compound; symmetry; system; method; remark; result; experiment
RhPt2Bi4; -; (001) film, about 12 Å thick (on the ordered crystal's own axes), with Sb for the outermost Bi; PBEsol; -; density of states N(E) averaged over approximately EF ± 0.2 eV 0.558 states/eV per atom; -
tetragonal Hf2Nb2CN3; P4/mmm; hafnium-site titanium (Ti(Hf)) (next to 6 N), sublattice concentration 1/8; r²SCAN+SOC; -; density of states N(E) averaged over approximately EF ± 0.4 eV 0.400 states/eV per atom; -
trigonal Ca3Cu2Zn2P4; P-3m1; neutral zinc-on-phosphorus antisite (Zn(P)) (4-fold site), periodic cell with 44 atoms; LDA; doubtful; "net μ_spin per cell 0.000 μB; maximum spin magnetic moment on a single atom 0.000 μB"; -
tetragonal TaPt; P4/nmm; (110) surface plane, film 7.1 angstroms in thickness; r2SCAN; -; specific surface energy 2.14 J/m^2; -
monoclinic Ta3WAs4; Cc; -; PBEsol; -; volume 17.1 A^3/atom; -
CaMg2AsBi; P3m1; Ge substituting for Bi, 1 in 9; N12; -; "calculated widest DOS gap near the Fermi level EF 0.233 eV; calculated energy gap between occupied and unoccupied states 0.000 eV"; -
CaLa2Ru; C2/m; (100) surface, 12.6 Å film; HSE06; -; calculated energy band gap 0.00 eV; -
MnCu2Al Heusler alloy; Fm-3m; -; OFR2; -; "density of states N(E) averaged over approximately EF ± 0.4 eV 0.360 states/eV per atom; spin polarization ratio near the Fermi energy -7.72 %; maximum spin magnetic moment on a single atom 3.528 μB"; ordered moment 3.7 μB (for Mn, 77 K, neutron diffraction)
Ca3Cu2O4Br2; I4/mmm; sheet, 2 layers; HSE06+D3(BJ); -; density of states N(E) averaged over approximately EF ± 0.2 eV 0.110 states/eV per atom; -
Y6VO12; R-3; -; r2SCAN; -; "density of states N(E) averaged over approximately EF ± 0.4 eV 0.384 states/eV per atom; spin polarization ratio near the Fermi energy -37.94 %; maximum spin magnetic moment on a single atom 0.158 μB"; -
tetragonal RuPt5; P4/mmm; -; v2-sregTM; -; density of states N(E) averaged over approximately EF ± 0.2 eV 1.382 states/eV per atom; -
hexagonal YPd2Sb; P63/mmc; neutral boron at an interstitial site (B(i)), periodic cell with 32 atoms; PBEsol; -; density of states N(E) averaged over approximately EF ± 0.4 eV 0.525 states/eV per atom; -
Co2FeAl; Fm-3m; -; r2SCAN; -; unit-cell edge length a 5.657 Å; a = 5.73 Å (bulk)
UOs2; P63/mmc; (10-10) surface, 4.7 Å film; MACE-MPA-0 (machine-learned potential); -; specific surface energy 2.29 J/m^2; -
monoclinic potassium manganese chloride; P21/m; neutral fluorine at an interstitial site (F(i)), 30-atom supercell, elemental reference states; PBEsol; not the ground state; formation enthalpy -2.70 eV; -
tetragonal Rh4Zn3Sb; I4/mmm; antimony-site cadmium (Cd(Sb)), sublattice concentration 1/4; PBEsol; -; density of states N(E) averaged over approximately EF ± 0.4 eV 0.329 states/eV per atom; -